Calculated properties

GGA-PBEsol gives Na3AgAu2F6 (C2/m) an E_f of -1.72 eV per atom.
vdW-DF-cx gives Hf1 O6 Si1 Sn2 (R3) a calculated direct gap E_g,dir of 3.148 eV.
PET-MAD-S 1.6 (machine-learned potential) predicts that Cd1 Cu2 Sn1 Te4 (I-42m) (uniaxial [100] strain of +1.5%) has a lowest ω_opt(Γ) (< 0 if imaginary) of 44.75 1/cm.
GGA-PBEsol predicts that Br3 Cs1 Pb1 (Cmcm) (under biaxial strain of +3.6% in the (010) plane) has a mean atomic volume of 37.5 A^3/atom. Measurements on unstrained Br3 Cs1 Pb1 (Pnma) find a volume of 39.83 Å³/atom (diffraction).
evGW0@PBEsol gives F4 Na1 Y1 (P4/mmm) a calculated direct gap E_g,dir of 11.23 eV.
vdW-DF-cx predicts that Cr2 In3 Ni1 O6 (C2/m) (remark: not the ground state; doubtful: it includes the strain energy of another functional's geometry) has an E_f of -1.48 eV per atom.
HSE gives Br4 I2 In1 Na1 Sr2 (P1) a calculated VBM–CBM gap of 4.15 eV.
MACE-MPA-0 (machine-learned potential) predicts that Ag4O3 (I41/amd) has a lowest ω_opt(Γ) (< 0 if imaginary) of 13.69 1/cm.